First-principles data

- rutile MgF2 in P42/mnm, no. 136: HSE06@PBE calculated largest spacing between adjacent energy levels near the Fermi level 9.282 eV, calculated energy gap between occupied and unoccupied states 9.282 eV [expt.: band gap = 12.4 eV (reflectance)]